Computed values

We ran PET-OMAD-S+D3(BJ) (machine-learned potential) on K2MgTe2 (Ibam) (remark: without LO-TO splitting) and found that its highest Γ-point phonon frequency is 307 cm-1.

When Ga3AlPAs3 (Pmm2, No. 25) (+1% biaxial strain in the (001) plane) is calculated with DFT-HSE06, the calculated direct gap E_g,dir is 1.828 eV.

We ran DFT-r2SCAN on YAsS2 (Cm, No. 8) and found that its shear sound speed (polycrystalline) is 2.096 km/s and its θ_D from elastic constants is 229.9 K.

When arsenic triselenide (C2/m, No. 12) is calculated with rev-vdW-DF2, the ΔH_f is -0.1 eV atom⁻¹. When As2Se3 (P21/c) is measured, the formation enthalpy is -85.9 kJ/mol (at 298 K, by fluorine combustion calorimetry).

When the magnesium zinc selenide MgZnSe2 (Pmn2_1, No. 31) is calculated with DFT-r2SCAN, the ΔH_f is -1.1 eV atom⁻¹.

When ScHfMo4 (F-43m) is calculated with DFT-HSE06 (remark: without LO-TO splitting), the highest Γ-point phonon frequency is 318 cm-1.

We ran DFT-HSE06 on the hafnium gallium carbide Hf2GaC (P6_3/mmc, No. 194) and found that its mean atomic volume is 16 A^3/atom.

When Sn2Ge2Se3Te (Pm) is calculated with DFT (LDA), the hole effective mass (harmonic mean over directions) is 0.310 m_e.

We ran PBEsol+SOC on the gadolinium iridium silicide GdIrSi3 (I4mm, No. 107) and found that its magnetization M is 1.4 μB/atom.

When TiMoPt2Al4 intermetallic (Pmmm, No. 47) is calculated with AM05, the mean atomic volume is 15 A^3/atom.

When Sn2GePb5 (Cmm2, No. 35) (+2% biaxial strain in the (001) plane) is calculated with DFT-r2SCAN, the mean atomic volume is 38 A^3/atom.

When MoCu2 (R-3m) is calculated with DFT-r2SCAN, the mean atomic volume is 13 A^3/atom.

We ran PET-MAD-S 1.6 (machine-learned potential) on NaTlI2 (R3m) and found that its shear modulus (VRH average) is 6.24 GPa, its Young's modulus (Voigt–Reuss–Hill average) is 16.51 GPa, its elastic stiffness c11 is 21.76 GPa, its elastic stiffness c12 is 9.51 GPa, its elastic stiffness c13 is 11.02 GPa and its elastic stiffness c33 is 37.01 GPa.

When NbAuLi intermetallic (Cmme, No. 67) is calculated with DFT-PBEsol, the wavenumber of the lowest-lying optical phonon at the Brillouin zone centre (negative if imaginary) is 41.47 cm-1.

We ran DFT-r2SCAN on BaLa (P-3m1) and found that its (ρλ)_c is 22.51 10⁻¹⁶ Ω m².

We ran optPBE-vdW on Rb2InGaS4 (P2/m) and found that its mean atomic volume is 25 A^3/atom.

When the cadmium mercury zinc selenide CdHg2Zn2Se5 (Imm2, No. 44) is calculated with r2SCAN0, the calculated direct gap E_g,dir is 1.696 eV.

We ran BLYP on Zn2SSe (I-42d, No. 122) (remark: doubtful: the differences between the cells may be largely numerical noise or rounding) and found that its wavenumber of the lowest-lying optical phonon at the Brillouin zone centre (negative if imaginary) is 54.68 cm-1.

When CdLaCuGa2 (I-4m2) is calculated with AM05, the density of states within about 0.2 eV of the Fermi energy is 0.391 states/eV per atom.

We ran vdW-DF-cx on aluminum arsenate (Cmmm, No. 65) (remark: doubtful: it includes the strain energy of another functional's geometry) and found that its ΔH_f is -2.0 eV atom⁻¹. When AlAsO4 (P3121) is measured, the formation enthalpy is -1431.1 kJ/mol (298.15 K).

When Sn4Si5Ge (Imm2) is calculated with optB88-vdW, the mean atomic volume is 27 A^3/atom.

When Fe2AsPTe2 (P-1, No. 2) is calculated with DFT-r2SCAN, the maximum zone-centre vibrational frequency of the computational cell is 402.1 cm-1 and the E_mix (ref. FePTe and FeAsTe, both P21/c) is 6.735 meV/atom.

When MgHfRuCu intermetallic (F-43m, No. 216) is calculated with BEEF-vdW (remark: without LO-TO splitting), the highest Γ-point phonon frequency is 284 cm-1.

When Be2Ta intermetallic (P6/mmm, No. 191) is calculated with DFT-r2SCAN, the basal-plane ρλ is 21.18 10⁻¹⁶ Ω m² and the (ρλ)_c is 6.474 10⁻¹⁶ Ω m².

We ran MACE-MPA-0 (machine-learned potential) on hexagonal vanadium disilicide and found that its maximum zone-centre vibrational frequency of the computational cell is 401.2 cm-1.

When La2PdZnAs2O2 (P-4m2, No. 115) (-0.8% uniaxial strain along [100]) is calculated with DFT-r2SCAN, the lattice parameter c is 8.977 Å, the calculated density is 6.984 g/cm3, the average nearest-neighbor distance is 2.457 Å, the shortest center-to-vertex distance in the As coordination polyhedron is 2.536 Å and the longest As bond length in the first coordination shell is 2.543 Å.

We ran B3LYP on zinc sulfide (P6_222, No. 180) and found that its calculated bandgap is 3.0 eV. In the lab, ZnS (sphalerite, F-43m) shows a band gap of 3.6 eV.

We ran DFT-r2SCAN on the radium nickel bromide RaNiBr6 (R-3m, No. 166) (on the lattice of RaPdBr6) (remark: without LO-TO splitting) and found that its highest Γ-point phonon frequency is 257 cm-1.

We ran PET-OMat-S (machine-learned potential) on In3AlN3Sb (P3m1, No. 156) and found that its mean atomic volume is 19 A^3/atom.

We ran DFT-PBEsol on ScAgCd2 intermetallic (Fm-3m, No. 225) and found that its mean atomic volume is 19 A^3/atom.

We ran SevenNet-l3i5 (machine-learned potential) on Cu4Zn2SiGeS8 (Pm) and found that its bulk modulus K is 72 GPa.

When Pb3Sn3Se2Te4 (C2/m, No. 12) is calculated with DFT-r2SCAN, the calculated bandgap is 0.3 eV.